Ga1 N2 Y1 [#166] | MACE-MPA-0 (machine-learned potential) | volume per atom 12.2 Å3/atom
Ag1 B2 H8 Li1 [#156] | PBEsol | volume per atom 9.6 Å3/atom
Ca2 O1 S1 [#123] | vdW-DF-C09 | volume per atom 18.5 Å3/atom
ZnSiPSb [R3m] | PET-MAD-S 1.6 (machine-learned potential) | volume per atom 23.3 Å3/atom
V2TaMoO8 [Cmmm], -2.25% uniaxial strain along [100] | SevenNet-l3i5 (machine-learned potential) | volume per atom 11.3 Å3/atom
wurtzite MgSe [P63mc] | PBE | volume per atom 26.9 Å3/atom
Cd1 Mg2 Pb1 [#25] | MACE-MPA-0 (machine-learned potential) | volume per atom 24.3 Å3/atom
Al1 In1 O4 Zn1 [#74], -1.5% uniaxial strain along [010] | PET-OMat-S (machine-learned potential) | volume per atom 11.4 Å3/atom
GeC [P63/mmc], at 2 GPa | GFN1-xTB (tight binding) | volume per atom 17.0 Å3/atom
SnSSe [P63mc], at 1 GPa | r2SCAN+D3(BJ) | volume per atom 23.4 Å3/atom
Hf1 Ir1 Si4 Ti2 [#6] | r²SCAN | volume per atom 15.0 Å3/atom
rocksalt SrSe [#225] | SevenNet-0+D3(BJ) (machine-learned potential) | volume per atom 30.1 Å3/atom [observed: volume = 30.23 Å³/atom (diffraction)]
Ag1 F1 S1 Sr1 [#129], -3.6% uniaxial strain along [001] | PET-OMAD-S (machine-learned potential) | volume per atom 17.9 Å3/atom
Cu [Fm-3m] | r²SCAN | volume per atom 11.4 Å3/atom [observed: volume = 11.81 Å³/atom (diffraction)]
Pt4 S3 Se3 Te2 [#156] | PBE+D3(BJ) | volume per atom 20.3 Å3/atom
Hf1 O4 Zr1 [#59], -1.6% biaxial strain in the (001) plane | PBE | volume per atom 11.1 Å3/atom
Ge3 Ta5 [#140], -0.5% uniaxial strain along [110] | PBE | volume per atom 16.8 Å3/atom
ThReB4 [Cmmm], +1% biaxial strain in the (001) plane | r²SCAN | volume per atom 11.3 Å3/atom
Br3 Cl3 Cs3 Lu1 [#160], at 1.5 GPa | PBE | volume per atom 40.2 Å3/atom
Li1 Sb1 Te2 [#166], -3% biaxial strain in the (0001) plane | PBE | volume per atom 27.7 Å3/atom
Ca1 Fe1 Nb1 O6 Sr1 [#216], at 5 GPa | PBE | volume per atom 11.5 Å3/atom
Au1 Li2 Mg3 [#164] | PBE+D3 | volume per atom 17.8 Å3/atom
C3 Hf1 Nb1 Ta1 [#156], -1% uniaxial strain along [0001] | MACE-MPA-0 (machine-learned potential) | volume per atom 11.6 Å3/atom
Er2 Fe2 O7 Sr1 [#139] | PBE+U | volume per atom 12.4 Å3/atom
La2TiFeO6 [P4/mmm] | LDA | volume per atom 11.1 Å3/atom
Ge1 O16 Ti1 Zr6 [#5], -1.2% biaxial strain in the (001) plane | SevenNet-l3i5+D3(BJ) (machine-learned potential) | volume per atom 11.2 Å3/atom
L12 PdFe₃ [#221] | r2SCAN+rVV10 | volume per atom 12.9 Å3/atom [observed: volume = 13.91 Å³/atom (diffraction)]
C1 Hf1 [#186] | PET-OMAD-S (machine-learned potential) | volume per atom 14.5 Å3/atom
As1 Bi3 Ga1 In3 [#25] | PBEsol | volume per atom 33.7 Å3/atom
Bi1 Ni2 Y5 [#140] | PET-OMAD-S (machine-learned potential) | volume per atom 24.2 Å3/atom
As2 Pb1 Sn1 [#160] | PET-OMat-S+D3(BJ) (machine-learned potential) | volume per atom 33.8 Å3/atom
Al2NP [P-3m1] | r2SCAN+rVV10 | volume per atom 11.6 Å3/atom